Calculated properties

r2SCAN meta-GGA run on strontium palladium oxide (SrPdO3) (P63/mmc, hexagonal) finished: volume = 13.5 Å³/atom
WC run on TiP (Fm-3m) finished: volume = 15.1 Å³/atom
MACE-MPA-0 (machine-learned potential) run on intermetallic Ta4TiVFe2 (P4/mmm, tetragonal) finished: volume = 15.6 Å³/atom
PET-OMAD-S (machine-learned potential) run on lithium silver fluoride (Li2AgF3) (P-3m1, trigonal), at 4.5 GPa finished: volume = 9.4 Å³/atom
SevenNet-0 (machine-learned potential) run on CdPb4S4Se (R3m, rhombohedral), under uniaxial strain of +2.25% in the [11-20] direction finished: volume = 26.5 Å³/atom
SevenNet-l3i5 (machine-learned potential) run on BiSbSeTe2 (C2, monoclinic) (remark: doubtful: it relaxed to a cell whose proportions differ from the given one's by over 8%) finished: volume = 34.9 Å³/atom
MACE-MPA-0+D3(BJ) (machine-learned potential) run on Hf2TiS4Se2 (Cm, monoclinic), -0.5% biaxial strain parallel to (001) finished: volume = 21.3 Å³/atom
DFT (PBEsol) run on intermetallic Ca4PtAg (C2/c, monoclinic) finished: volume = 28.9 Å³/atom
PET-OMat-S (machine-learned potential) run on MoCr2C (Cmcm) finished: volume = 10.6 Å³/atom
r2SCAN meta-GGA run on Mn2IrCo2PdGa2 (P-4m2, tetragonal), +1.2% biaxial strain parallel to (001) finished: volume = 13.2 Å³/atom
PET-OMAD-S (machine-learned potential) run on Al4Si2SeS (Aem2, orthorhombic) finished: volume = 22.4 Å³/atom
DFT (PBEsol) run on AlGaSSe2 (Pmm2) finished: volume = 27.1 Å³/atom
HSE06 hybrid DFT run on intermetallic Mg5MnPt6 (Immm, orthorhombic) (remark: not the ground state) finished: volume = 15.4 Å³/atom
PET-OMat-S (machine-learned potential) run on SnCdSSe (Pmmn, orthorhombic) finished: volume = 24.4 Å³/atom
r2SCAN meta-GGA run on NaAg2YCl6 (R3) finished: volume = 25.3 Å³/atom
r2SCAN meta-GGA run on Ba2SrCaSe3S (Pm) finished: volume = 31.6 Å³/atom
HSE06 hybrid DFT run on Ga6PAs5 (R3, rhombohedral) finished: volume = 22.4 Å³/atom
AM05 run on α-Mg2C3, at 12 GPa finished: volume = 11.3 Å³/atom
DFT-LDA run on LaFe2Sn (P63/mmc) finished: volume = 19.9 Å³/atom
DFT (PBEsol) run on InAlPSb (P3m1, trigonal) finished: volume = 27.2 Å³/atom
r2SCAN meta-GGA run on intermetallic PdPt3Al8 (Pm-3m, cubic) finished: volume = 17.1 Å³/atom
DFT (PBEsol) run on Ag2CdGeS4 (I-42m, tetragonal) finished: volume = 22.3 Å³/atom
SevenNet-l3i5 (machine-learned potential) run on intermetallic Mo2Ni7 (C2/m, monoclinic) finished: volume = 11.7 Å³/atom
TM run on lanthanum platinum silicide (La2Pt5Si2) (P4/mmm, tetragonal) finished: volume = 18.1 Å³/atom
r2SCAN meta-GGA run on intermetallic CaAuAl (Pnma, orthorhombic) finished: volume = 21.3 Å³/atom
DFT (PBEsol) run on NpFe2Si2 (I4/mmm), +4.5% biaxial strain in the (001) plane (remark: doubtful) finished: volume = 15.0 Å³/atom
SevenNet-l3i5 (machine-learned potential) run on ZnCdSe4 (P21/c) finished: volume = 23.5 Å³/atom
DFT (PBEsol) run on KLiSn4Cl10 (I422) finished: volume = 25.2 Å³/atom
r2SCAN+rVV10 run on CO2 (Pbcn, orthorhombic) finished: volume = 13.7 Å³/atom; vs measured: CO2 (Pa-3): volume 14.82 Å³/atom (150 K, diffraction)
DFT (PBEsol) run on indium gallium aluminum arsenide (In4Ga3AlAs8) (P-4m2, tetragonal), under uniaxial strain of +3% in the [110] direction finished: volume = 25.7 Å³/atom
LDA+SOC run on KLaI4 (P4/mmm) finished: volume = 39.4 Å³/atom
DFT (PBEsol) run on Mg2SnS2Te (P3m1) finished: volume = 22.1 Å³/atom